crystal & space group & case & theory & remark & result & experimental value \\
\hline
La$_{2}$CoNi$_{5}$Cu$_{4}$ & Cmmm & - & PET-OMat-S (machine-learned potential) & - & B$_{0}$ 119 GPa & - \\
InMnVCl$_{6}$ & P312 & - & PBEsol & - & total magnetic moment per atom 0.78 μ_B/atom & - \\
cuprite (Cu$_{2}$O) & - & +1.5% biaxial strain in the (111) plane & PBEsol & - & volume 12.7 Å³ per atom & unstrained Cu2O (Pn-3m): volume 12.96 Å³/atom (diffraction) \\
rhombohedral beta-CuCNS & - & +2% uniaxial strain along [11-20], other dimensions held & HSE06 & - & theoretical energy band gap 3.49 eV & unstrained CuCNS (beta, hexagonal (rhombohedral), R3m): band gap 3.6 eV (powder, UV-visible absorption) \\
AgCuAl$_{2}$Te$_{4}$ & I-4 & +3% biaxial strain in the (100) plane, other dimensions held & PBEsol & without LO-TO splitting & highest phonon wavenumber at q = 0 (without LO–TO splitting) 294 cm⁻¹ & - \\
GaAl$_{3}$N$_{3}$P & Amm2 & -1.5% uniaxial strain along [010], other dimensions held & HSE06 & - & theoretical lowest direct bandgap 0.480 eV & - \\
MnP-type NiSi & Pnma & +3% biaxial strain in the (001) plane & BEEF-vdW & - & density of states within about 0.2 eV of the Fermi energy 0.267 states/eV per atom; elastic strain energy 16.66 meV per atom; average of the two in-plane principal stresses (tension taken as positive) 7.049 GPa & - \\
ZrN & P-62m & -1.2% biaxial strain in the (0001) plane & r2SCAN-L & - & density of states within about 0.2 eV of the Fermi energy 0.665 states/eV per atom; elastic strain energy 5.427 meV per atom; average of the two in-plane principal stresses (tension taken as positive) -5.316 GPa & - \\